Computed values

According to PBE0@PBE, a free-standing 2D crystal of WS2 (+4.5% uniaxial strain along a shortest lattice vector, other dimensions held) has an ionization potential of 6.20 eV.
At the AM05 level, ordered Ge0.25Si0.75O2 (C2, No. 5) (+1.2% uniaxial strain along [010]) shows an energy relative to the unstrained cell of 0.304 meV/atom and a uniaxial stress, positive in tension of 0.589 GPa.
According to DFT (PBE), Ni2InSb (Immm) (at 4 GPa) has a volume of 15.9 Å³/atom.
In experiments on unstrained ScAlO3 (Pnma), the volume is 9.30 Å³/atom (283 K, diffraction). According to rigid-ion Morse (force field), ScAlO3 (Cm) (+0.75% biaxial strain in the (100) plane) has a volume of 11.2 Å³/atom.
According to DFT (PBEsol), alpha-Zr has a density of states within about 0.2 eV of the Fermi level of 1.012 states/eV per atom and an energy relative to the bcc structure of -63.80 meV/atom.
According to PW91, TaMnB2 (Amm2, No. 38) (+0.75% biaxial strain in the (010) plane) has a density of states within about 0.2 eV of the Fermi level of 0.564 states/eV per atom and a mean Fermi velocity of 3.001 10⁵ m/s.
According to HSE06@PBE, MgCdSn2O6 (R3, No. 146) (at 6 GPa) has a calculated band gap of 3.33 eV.
At the HSEsol level, a sheet of AuHO2 shows a calculated smallest direct gap of 3.474 eV.
Experiment gives MnZn3 (α) an ordered moment of 2.5 μB (for Mn, neutron diffraction). At the DFT (LDA) level, MnZn3 (Pm-3m, No. 221) shows a density of states within about 0.2 eV of the Fermi level of 0.494 states/eV per atom, a mean Fermi velocity of 4.029 10⁵ m/s, a spin polarisation near the Fermi level of 14.01 % and a largest spin moment on one atom of 1.941 μB.
At the DFT (PBEsol) level, FePt2Pd (Pmmm, No. 47) (remark: without LO-TO splitting) shows a highest zone-center phonon of 218 cm-1.
At the DFT (PBEsol) level, TiMoN (I4_1md, No. 109) (+1.2% uniaxial strain along [100]) shows a density of states within about 0.2 eV of the Fermi level of 0.797 states/eV per atom, an energy relative to the unstrained cell of 1.809 meV/atom and a uniaxial stress, positive in tension of 4.272 GPa.
According to DFT (LDA), ScB5As6 (Amm2) has a density of states within about 0.4 eV of the Fermi level of 0.363 states/eV per atom.